Computed values

We ran r2SCAN on L12 VRh3 (-2.4% uniaxial strain along [001]) and found that its average volume per atom is 13.3 Å³/atom. In experiments on unstrained VRh3 (Pm-3m), the volume is 13.66 Å³/atom (diffraction). We ran r2SCAN+D4 on SrP2O6 (strontium metaphosphate) (P-31m) and found that its electron band mass is 0.54 m0. When Cd4Hg2S3Te2Se (Cm) is calculated with PBEsol, the E_form is -0.38 eV atom⁻¹. When ordered GaSb0.2As0.8 (I-4) is calculated with LDA, the elastic stiffness constant C13 is 49.17 GPa, the elastic stiffness constant C33 is 109.9 GPa, the elastic stiffness constant C44 is 54.55 GPa, the Poisson's ratio from the Hill-averaged bulk and shear moduli is 0.242, the empirically predicted hardness H_V is 6.507 GPa and the polycrystalline longitudinal elastic wave velocity v_l is 4.800 km/s. When WRhO4 (Cmmm) (on the lattice of WCrO4) is calculated with r2SCAN, the near-Fermi-level density of states (DOS, window half-width ≈ 0.4 eV) is 0.189 states/eV per atom and the highest Γ-point phonon frequency of the simulation cell is 828.9 cm⁻¹. We ran HSE12s on Hf2GeN (P63/mmc) and found that its near-Fermi-level density of states (DOS, window half-width ≈ 0.2 eV) is 0.298 states/eV per atom. We ran MS-B86bl on ZrMo5Ge2 (P-4m2) and found that its near-Fermi-level density of states (DOS, window half-width ≈ 0.2 eV) is 0.472 states/eV per atom. When CuTa2Sb3 (P-4m2) is calculated with LDA, the average volume per atom is 19.0 Å³/atom. When Rb2K2Sr3CaP4 (Fmm2) is calculated with PBEsol (remark: without LO-TO splitting), the top zone-centre optical mode is 232 cm⁻¹. We ran LDA on ordered Sn0.375Si0.625 (R3m) and found that its near-Fermi-level density of states (DOS, window half-width ≈ 0.2 eV) is 0.173 states/eV per atom. We ran WC on Hf6NiSb2 (P-62m) (on the lattice of Hf6NiGa2) and found that its near-Fermi-level density of states (DOS, window half-width ≈ 0.2 eV) is 0.546 states/eV per atom. When CoPdSi2 (Pmc21) is calculated with HSE06, the E_form is -0.50 eV atom⁻¹. When HfMgB4 (P6/mmm) (2 + 2 superlattice) is calculated with r2SCAN, the average volume per atom is 9.8 Å³/atom. We ran LDA on AuCuIn2O4 (P-6m2) (at 4 GPa) (remark: doubtful: the gap is so narrow that the bands may be crossed or inverted) and found that its computed min. direct gap is 0.899 eV. We ran WC on Co4HfV3 (Im-3m) and found that its near-Fermi-level density of states (DOS, window half-width ≈ 0.4 eV) is 1.134 states/eV per atom, its spin polarization near E_F is 57.28 % and its maximum local spin moment is 1.110 μB. We ran r2SCAN+D3(BJ) on Bi2Se2IBr (Pm) (+2.4% uniaxial strain along [001], other dimensions held) and found that its energy difference ΔE with respect to the unstrained lattice is 2.523 meV/atom and its uniaxial stress (tension positive) is 0.953 GPa.